First-principles data

- tetragonal Fe2B (space group I4/mcm): HSE density of states within about 0.4 eV of the Fermi level 0.301 states/eV per atom, spin polarisation near the Fermi level -19.05 %, largest spin moment on one atom 2.817 μB [experiment: ordered moment 1.9 μB (tetragonal CuAl2-type, for Fe)]
- Cu2NiSnO4 (space group No. 10), substitutional Co impurity at the Cu site (site 2 of 2), 6.25% Co doping: PBE0 calculated widest gap near the Fermi level 1.950 eV, calculated gap between filled and empty levels 1.950 eV, net spin moment of the cell 18 μB, largest spin moment on one atom 2.002 μB
- SrLaIr (space group No. 11), substitutional Pt impurity at the Ir site, 1/8 substitution: r²SCAN substitution energy -1.10 eV
- Fe4PtNi (space group P2/m): r²SCAN net moment 2.06 μB per atom